DFT results

crystal; symmetry; system; functional; remark; result; experiment
Hf3ZrP4; P3m1; neutral vacancy on the Zr sublattice, 32-atom cell, chemical potentials of the pure elements; PET-MAD-S 1.6 (machine-learned potential); -; energy of formation 3.38 eV; -
Na2H4NiSe2O10; P-1; Te-for-Se substitution, 1/4 substitution; DFT (PBEsol); doubtful: the cell isn't fully relaxed; ΔE_sub 0.03 eV; -
SrCu2O2; I41/amd; Rh-for-Cu substitution, 1/12 substitution; DFT-LDA; doubtful: the moment doesn't fit the electron count, so bands are partly filled on this k-mesh; "net μ_spin per cell 1.324 μ_B; maximum atom-resolved spin moment 0.734 μ_B"; -
Cu3AsS4; P-43m; -; HSE12s; -; density of states within about 0.4 eV of the Fermi energy 0.079 states/eV per atom; -
tetragonal perovskite CsSrCl3; -; -; PET-OMat-S+D3(BJ) (machine-learned potential); -; average volume per atom 35.2 Å3/atom; -
Li2CaHfF8; I-4; neutral Hf interstitial, 24-atom cell; vdW-DF; -; net μ_spin per cell 2 μ_B; -
Nd2Fe2O3Se2; I4/mmm; -; DFT (PBEsol); -; average volume per atom 15.5 Å3/atom; -
BaSrPBr; R3m; (11-20)-oriented surface, film 4.5 angstroms in thickness; MS0; doubtful: it includes the strain energy of another functional's geometry; γ_surf 0.53 J/m^2; -
Hf6NO; R-3; -; DFT (PBEsol); -; density of states within about 0.4 eV of the Fermi energy 0.552 states/eV per atom; -
Au4In2Sb; P21/m; neutral antisite In on the Au sublattice (10-fold site), 28-atom supercell; DFT (PBEsol); -; density of states within about 0.4 eV of the Fermi energy 0.403 states/eV per atom; -
D019 Ni3Sn; -; Sb-for-Sn substitution, 1/6 substitution; DFT (PBEsol); -; ΔE_sub 0.15 eV; -
Zn2InSb2; P-3m1; (11-20)-oriented surface, film 8.6 angstroms in thickness; HSEsol+SOC; -; computed bandgap energy 0.00 eV; -
BaAu4As2; C2/m; (010)-oriented surface, film 13.2 angstroms in thickness; HISS; -; CBM depth below vacuum 3.89 eV; -
BaCu2Al; R-3m; (10-10)-oriented surface, film 6.2 angstroms in thickness; HSEsol; -; density of states within about 0.2 eV of the Fermi energy 0.367 states/eV per atom; -
MgCuAs; P3m1; (11-20)-oriented surface, film 4.1 angstroms in thickness; AM05; -; E_vac − E_VBM 4.51 eV; -
FeCo5; P4/mmm; -; DFT (PBEsol); -; average volume per atom 10.6 Å3/atom; -
SrAu2Ga; P63/mmc; (10-10)-oriented surface, film 11.7 angstroms in thickness; HSE06 hybrid DFT; -; workfunction 3.31 eV; -
Rh6Zn5B; Immm; -; PET-OMat-S (machine-learned potential); -; K_0 176 GPa; -
ScAlO3; Pm-3m; -; r2SCAN meta-GGA; -; average volume per atom 9.4 Å3/atom; ScAlO3 (Pnma): volume 9.30 Å³/atom (293 K, diffraction)
Ca2Ir5B4; Fmmm; -; AM05; -; density of states within about 0.4 eV of the Fermi energy 0.343 states/eV per atom; -
wurtz-stannite Ag2CdSiS4; -; -; r2SCAN meta-GGA; -; formation enthalpy -0.60 eV per atom; -
Ba2AlSiP; P21/m; (010)-oriented surface, film 17.3 angstroms in thickness; DFT (PBEsol); -; CBM depth below vacuum 2.79 eV; -
zinc-blende BePo; F-43m; (110) surface, 10.3 Å film; HSE06 hybrid DFT; -; CBM depth below vacuum 3.30 eV; -
MgZr3; Pmmn; -; DFT (PBEsol); -; density of states within about 0.2 eV of the Fermi energy 0.933 states/eV per atom; -
LiLa2TaO6; R-3; (11-20)-oriented surface, film 8.5 angstroms in thickness; r2SCAN meta-GGA; doubtful: it includes the strain energy of another functional's geometry; γ_surf 1.07 J/m^2; -
Mg4Au2In; R-3m; (10-11)-oriented surface, film 7.9 angstroms in thickness; rev-vdW-DF2; doubtful: it includes the strain energy of another functional's geometry; γ_surf 0.86 J/m^2; -
Sc2Rh5B2Si; P4/mbm; C-for-B substitution, 1/8 substitution; HSE06 hybrid DFT; -; density of states within about 0.4 eV of the Fermi energy 0.180 states/eV per atom; -
Rb2SnTe5; Fmmm; As-for-Te substitution (6-fold site), 1/20 substitution; DFT (PBEsol); -; computed HOMO-LUMO gap 0.063 eV; -
LiCaCoH6; -; film with its surfaces parallel to the (110) planes, t ≈ 9 Å, outermost H atoms replaced with Cl; vdW-DF2; -; total magnetic moment per atom 0.05 Bohr magnetons per atom; -
Pt7PdGe3Si5; Pm; neutral vacancy on the Pt sublattice (next to 1 Ge, 4 Pt and 5 Si), 32-atom cell, chemical potentials of the pure elements; TPSS; doubtful: it includes the strain energy of another functional's geometry; energy of formation 1.93 eV; -
Ca2LaRh; Cmcm; -; PET-OMAD-S (machine-learned potential); -; formation enthalpy -0.34 eV per atom; -
Ta5WMo6; Immm; (001) surface, 20.3 Å film; HSE06 hybrid DFT; -; computed bandgap energy 0.00 eV; -